DFT results

* Sc4PbTe3 in Pm-3m: HSE06 hybrid DFT electronic DOS in a window of about ±0.2 eV centered on the Fermi energy 0.315 states/eV per atom
* orthorhombic TaCo in #51: r2SCAN+SOC electronic DOS in a window of about ±0.4 eV centered on the Fermi energy 0.959 states/eV per atom
* monoclinic C2H2N6O4 in #14, under 6 GPa: DFT-LDA (remark: doubtful) me* 4.52 m_0
* trigonal CdZn5SSe5 in #156: CAM-B3LYP calculated E_gap 4.88 eV
* BaBe2NiB2O6F2 in P-3: DD-r2SCANH net magnetization 0.14 μB/atom
* orthorhombic Au2In3Bi2 in #42: r2SCAN meta-GGA electronic DOS in a window of about ±0.2 eV centered on the Fermi energy 0.418 states/eV per atom
* Ba5Mg in Cmmm: r2SCAN+SOC electronic DOS in a window of about ±0.2 eV centered on the Fermi energy 1.270 states/eV per atom, E − E(C2/m) 19.85 meV/atom
* trigonal NbV2S2Se4 in #156, alternating spin-up and spin-down (11-20) planes: rev-vdW-DF2 (remark: doubtful: the cells may differ in a second way, such as a distortion that only some of them made, so their differences needn't come from the stated change) mean atomic volume 19.6 Å³ per atom
* orthorhombic ScTaO4 (scandium orthotantalate) in #30: HSE06 hybrid DFT crystal density 6.878 g cm⁻³, mean distance to the closest neighbouring atom 1.950 Å
* C8H19AlCl2N2 in P21: rVV10 me* 1.10 m_0
* KSrHgSb in P-43m: SCAN orientationally averaged effective hole mass (harmonic average) 0.409 m_0
* Zr2TiSe3Te3 in P3m1: HSE06+D3(BJ) calculated E_gap 0.00 eV
* tetragonal TaCo2Al5 in #139, under 6 GPa: PET-OMAD-S (machine-learned potential) shear modulus (VRH average) 118.5 GPa, E_VRH 287.6 GPa, elastic tensor component C11 331.5 GPa, elastic tensor component C12 54.62 GPa, elastic tensor component C13 112.7 GPa, elastic tensor component C33 281.6 GPa
* tetragonal Sr4CaCd in #123: DFT (PBEsol) mean atomic volume 43.1 Å³ per atom
* tetragonal SnTe3 in #129: HSE06 hybrid DFT calculated E_gap 0.00 eV
* hexagonal Hf4AlC2As in #187: MACE-MPA-0 (machine-learned potential) bulk modulus 147 GPa
* YLuIn2Al4 in P4/mmm: r2SCAN meta-GGA elastic tensor component C33 150.8 GPa, elastic tensor component C44 58.62 GPa, Poisson's ratio from the Hill-averaged bulk and shear moduli 0.189, polycrystalline P-wave velocity 4.982 km/s, shear sound speed (polycrystalline) 3.085 km/s, Debye temperature derived from elastic moduli 370.9 K
* orthorhombic TiV2Cr in #71: r2SCAN meta-GGA shear sound speed (polycrystalline) 3.045 km/s, Debye temperature derived from elastic moduli 427.4 K
* orthorhombic ordered Ni4Zn2.5Hg0.5Ge in #65: SevenNet-0 (machine-learned potential) mean atomic volume 12.7 Å³ per atom
* TiTaFeCo in F-43m, -1% biaxial strain in the (001) plane: EAM (force field) ΔE vs. the undeformed cell 0.504 meV/atom, average in-plane stress (tensile positive) -0.555 GPa
* monoclinic Au4BSi in #12, constrained to the Pt4BSi lattice: DFT (PBEsol) electronic DOS in a window of about ±0.2 eV centered on the Fermi energy 0.344 states/eV per atom
* tetragonal Ag2HfBr5I in #107: TASK (remark: doubtful) orientationally averaged effective hole mass (harmonic average) 1.238 m_0
* SrCa3Ir2Ag2N2 in Fmmm: TPSS electronic DOS in a window of about ±0.2 eV centered on the Fermi energy 0.429 states/eV per atom
* tetragonal ordered LaBi2O4Br0.5Cl0.5 in #139: MS0 me* 0.28 m_0
* orthorhombic BaAu2VSe4 in #23, alternating spin-up and spin-down (110) planes: HSE06 hybrid DFT net magnetization 0.00 μB/atom
* alpha-cristobalite silicon dioxide: HSE06 hybrid DFT calculated lowest direct band-gap energy E_dir 7.337 eV [lab value: SiO2 (P42/mnm): optical gap 8.75 eV (single crystal, 290 K, optical absorption threshold)]
* tetragonal TiLiAu in #107: r2SCAN meta-GGA (remark: not the ground state) mean atomic volume 15.7 Å³ per atom
* tetragonal Sr4Sb2O in #107: r2SCAN meta-GGA calculated E_gap 1.33 eV
* Na2HgSnS2Te2 in Fmm2, +1% uniaxial strain along [001]: HSE06 hybrid DFT calculated lowest direct band-gap energy E_dir 0.961 eV
* Sc5RuAg4 in P4/mmm: r2SCAN meta-GGA enthalpy of formation -0.38 eV per atom
* trigonal Ba2MnO3 in #164, under 16 GPa: rigid-ion Morse (force field) mean atomic volume 14.5 Å³ per atom [lab value: Ba2MnO3 (Cc) at ambient pressure: volume 17.88 Å³/atom (diffraction)]
* tetragonal FePt3Co12 in #123: MACE-MPA-0 (machine-learned potential) bulk modulus 201 GPa